| Formula | Symmetry | Method | Theoretical VBM–CBM gap [eV] | experiment |
|---|---|---|---|---|
| CsSn2IBr4 | I4/mcm | r2SCAN+rVV10 | 2.05 | - |
| Pb3S2I2 | R-3m | r2SCAN+rVV10 | 1.28 | - |
| Zr2TcAu | P4/mmm | r2SCAN | 0.00 | - |
| Zr3As2S | R-3m | r2SCAN | 0.00 | - |
| Ti2O3(OH)2·2H2O | C2/m | HSE06 | 4.61 | - |
| La2Lu4Pd2Ag3 | I4/mmm | r2SCAN | 0.00 | - |
| SnNbO3Cl | Cc | r2SCAN | 2.62 | - |
| orthorhombic tin monoselenide | Pnma | DD-r2SCANH with spin-orbit coupling | 0.88 | band gap = 0.9 eV (orthorhombic GeS type) |